Simulation summary

Within WC, a neutral phosphorus-on-arsenic antisite in ordered AlP₀.₈As₀.₂ [Cm, No. 8] (50-site supercell) is found to have a calculated widest band gap in the vicinity of the Fermi level of 1.381 eV and a calculated energy gap between occupied and unoccupied states of 1.381 eV. Within hybrid DFT (HSE06), a neutral F interstitial in Cu2MnGeSe4 [Pmn21] (32-atom cell) is found to have a calculated widest band gap in the vicinity of the Fermi level of 1.019 eV, a calculated energy gap between occupied and unoccupied states of 0.000 eV, a total magnetization of the cell of 19 μB and a maximum spin magnetic moment on a single atom of 4.458 μB. In experiments on undoped Cu2MnGeSe4 (Pmn21), the band gap is 1.48 eV. A neutral Be-on-P antisite (site 2 of 4) in BeP2 [P21/c] (24-atom cell) was studied in hybrid DFT (HSE06) (remark: doubtful: a hybrid seldom loses a moment, so this one has probably kept a false state from its start), where its calculated widest band gap in the vicinity of the Fermi level equals 0.280 eV, its calculated energy gap between occupied and unoccupied states equals 0.000 eV, its total magnetization of the cell equals 0.000 μB and its maximum spin magnetic moment on a single atom equals 0.000 μB. Within DFT (r2SCAN), P substituting for Te in AgAlTe2 [I-42d] (1 in 16) is found to have a calculated widest band gap in the vicinity of the Fermi level of 1.720 eV and a calculated energy gap between occupied and unoccupied states of 0.000 eV. Experimentally, undoped AgAlTe2 (I-42d) has a band gap of 2.3 eV. Within HSE06+D3(BJ), Pd substituting for Pt in 1T-PtS2 [P-3m1] (16.7% Pd) (remark: doubtful: it relaxed to a cell whose proportions differ from the given one's by over 8%) is found to have a calculated widest band gap in the vicinity of the Fermi level of 0.341 eV and a calculated energy gap between occupied and unoccupied states of 0.341 eV. In experiments on undoped PtS2 (P-3m1), the band gap is 0.95 eV (layer-type structure). A neutral H interstitial in Ca2PbI6 [P-31m] (27-atom cell) was studied in HSE06+D3(BJ) (remark: doubtful), where its calculated widest band gap in the vicinity of the Fermi level equals 1.968 eV. A neutral vacant calcium site in LiCaN [P4₂/mmc, No. 131] (24-site supercell) was studied in hybrid DFT (HSE06), where its calculated widest band gap in the vicinity of the Fermi level equals 0.666 eV, its calculated energy gap between occupied and unoccupied states equals 0.000 eV and its maximum spin magnetic moment on a single atom equals 0.404 μB. Within hybrid DFT (HSE06), antimony at the silicon position in pyrite-type SiN₂ (1-in-8 replacement) is found to have a calculated widest band gap in the vicinity of the Fermi level of 3.163 eV, a calculated energy gap between occupied and unoccupied states of 0.836 eV, a total magnetization of the cell of 1 μB and a maximum spin magnetic moment on a single atom of 0.296 μB.